First-principles data

Within r²SCAN, potassium hexafluoroprotactinate(V) (KPaF6) [Fm-3m] is found to have a calculated energy gap of 5.13 eV.
Within HSE, MgFe2O3 [P-3m1] is found to have a calculated energy gap of 2.78 eV.
Ba2AuN [R-3m] (start: r²SCAN) was studied in GW (G₀W₀@r²SCAN), where its calculated energy gap equals 0.95 eV.
Tl2HgSiTe4 [I-42m] was studied in HSE06 with spin-orbit coupling, where its calculated energy gap equals 0.75 eV.
RbHgNbF6 [F-43m] was studied in HSE, where its calculated energy gap equals 3.48 eV.
Within HSE, CsOsCl6 [R-3] is found to have a calculated energy gap of 2.49 eV.
LiTaS3 [C2/m] was studied in r²SCAN, where its calculated energy gap equals 0.90 eV.
Within r²SCAN+rVV10, heterosite iron phosphate is found to have a calculated energy gap of 1.86 eV.
Experimentally, TaFeSb (F-43m) has a band gap of 0.53 eV (room-temperature FTIR reflectance). half-Heusler TaFeSb was studied in HSE, where its calculated energy gap equals 1.59 eV.
In experiments on CrVO4 (phase II), the band gap is 2.6 eV. Within GGA-PBE, chromium vanadate (CrVO4) [Cc] is found to have a calculated energy gap of 0.56 eV.
Within HSE, KReN2 [P63/mmc] is found to have a calculated energy gap of 0.33 eV.
hexagonal lithium manganese borate was studied in HSE, where its calculated energy gap equals 4.17 eV.